Calculated properties

| crystal | symmetry | case | theory | remark | computed E_g (direct) [eV] | observed |
|---|---|---|---|---|---|---|
| ordered Hf₀.₇₅Zr₀.₂₅Se₂ | C2/m | +2% biaxial strain in the (100) plane | DFT-PBE | - | 0.627 | - |
| GaAlAsSb | Pm | - | PBE0 | - | 1.349 | - |
| ordered W₀.₅Mo₀.₅Se₀.₂₅Te₁.₇₅ | Pm | -1.5% uniaxial strain along [010], other dimensions held | rev-vdW-DF2 | - | 0.790 | - |
| Sr2SnZrO6 | Pmm2 | at 12 GPa | HSE06@PBE | - | 5.490 | - |
| high quartz (silica) | - | -1.5% biaxial strain in the (11-20) plane | PBE+D3(BJ) | - | 5.798 | unstrained SiO2 (P42/mnm): optical gap = 8.75 eV (single crystal, 290 K, optical absorption threshold) |
| InAlO3 | R3 | -0.5% biaxial strain in the (0001) plane | PBEsol+D3 | - | 2.754 | - |
| In2GaP3 | Imm2 | +3.38% shear strain between [010] and [100] | GLLB-SC | - | 1.703 | - |
| KPb2PCl2 | P-6m2 | at 2 GPa | HSE06@PBE | - | 1.019 | - |
| matlockite-type SrFBr | P4/nmm | -3% uniaxial strain along [110] | GW (G0W0 from PBE) | - | 7.453 | - |
| LaScAl2O6 | Imm2 | - | GW (G0W0 from PBE) | - | 6.032 | - |
| MgCd2ZnS4 | P3m1 | - | DFT-PBEsol | - | 1.579 | - |
| CuGaBr₄ | - | isolated sheet, +1% biaxial strain in its plane | DFT-PBE | - | 0.569 | - |
| YbYH₂O₄ | Pm | - | DFT-PBEsol | 4f levels left out | 4.082 | - |
| In₃Se₂S | Cm | +3% biaxial strain in the (001) plane, other dimensions held | PBE+D3(BJ) | doubtful: the gap is so narrow that the bands may be crossed or inverted | 0.077 | - |
| wurtzite beryllium telluride | - | -1.5% biaxial strain in the (0001) plane | HSE06@PBE | - | 3.779 | unstrained BeTe (F-43m): smallest direct gap = 4.1 eV (298 K) |
| cubic perovskite lead titanate | - | - | GW (G0W0 from PBE) | - | 2.828 | - |
| ordered Cd₀.₈Zn₀.₂S₀.₆Se₀.₄ | R3m | +0.8% biaxial strain in the (0001) plane | DFT (r2SCAN) | - | 1.078 | - |
| yttrium scandate | R-3c | - | hybrid DFT (HSE06) | - | 5.390 | - |
| BaSnO₂ | P4mm | - | DFT (LDA) | - | 1.212 | - |
| GaAlAs2 | P3m1 | - | DFT (r2SCAN) | - | 1.206 | - |
| ordered Hg₀.₅Zn₀.₅S | P6₃mc | - | HSE06@PBE | - | 1.407 | - |
| vacancy-ordered double perovskite Cs2PdCl6 | Fm-3m | - | HSE06@PBE | - | 2.712 | - |
| B1 zinc oxide | - | - | GW (G0W0 from PBE) | - | 2.969 | ZnO (wurtzite, P63mc): band gap = 3.2 eV |
| Pb₂SnTiO₆ | R3m | - | DFT (r2SCAN) | - | 3.145 | - |
| ordered Rb₀.₅Li₀.₅O₄Br | R3m | - | HSE06@PBE | - | 4.637 | - |
| Zn₂SO | Cm | +1.5% shear strain between [001] and [100] | DFT-PBE | - | 1.310 | - |
| La₂PbHfO₆ | R-3 | - | r2SCAN+rVV10 | - | 2.815 | - |
| Ga2AlAs3 | Imm2 | +3% uniaxial strain along [010] | DFT-PBEsol | - | 0.671 | - |
| lead hafnate | I4/m | +1% biaxial strain in the (001) plane | DFT-PBEsol | - | 2.295 | unstrained PbHfO3 (perovskite, Pbam): band gap = 3.4 eV (optical measurement) |
| silicon diselenide | Ibam | on the lattice of SiS2 | PBE+D3 | - | 1.554 | - |
| cinnabar (HgS) | P3221 | -2.25% biaxial strain in the (10-10) plane | HSE06@PBE | - | 1.887 | unstrained HgS (cinnabar (alpha), P3121): band gap = 2.1 eV (direct) |
| ordered Cd₀.₂Mg₀.₈O | I-4m2 | -1.6% biaxial strain in the (001) plane | DFT (LDA) | - | 1.810 | - |